Simulation summary

In experiments on unstrained O3SnTa (Pm-3m), the volume is 11.68 Å³/atom (diffraction).
Task: estimate the r2SCAN result for O3SnTa in C2, no. 5 (-0.8% (100) biaxial strain).
Answer: V/N 16.6 Å³/atom

Task: estimate the rMS-RPBEl result for LaScP2 in R-3m.
Answer: V/N 23.3 Å³/atom

Q: What does PET-MAD-S 1.6 (machine-learned potential) give for Hf3OSi in Cmcm, no. 63 (at a pressure of 6 GPa)?
A: The V/N is 15.2 Å³/atom.

Task: estimate the PBEsol result for Ba2NiPtSb2 in P-6m2, no. 187.
Answer: V/N 28.1 Å³/atom

Task: estimate the HSE06 result for Al4Au3Co in P-3m1, no. 164.
Answer: V/N 17.0 Å³/atom

Q: What does PET-OMat-S (machine-learned potential) give for PbS5Sn4 in R-3m, no. 166?
A: The V/N is 25.4 Å³/atom.

Task: estimate the HSE06 result for Ba2PbTe3 in P-3m1, no. 164 (+2% (0001) biaxial strain).
Answer: V/N 41.3 Å³/atom

Q: What does PET-OMAD-S (machine-learned potential) give for Al5GeIr4 in Cmmm, no. 65?
A: The V/N is 14.1 Å³/atom.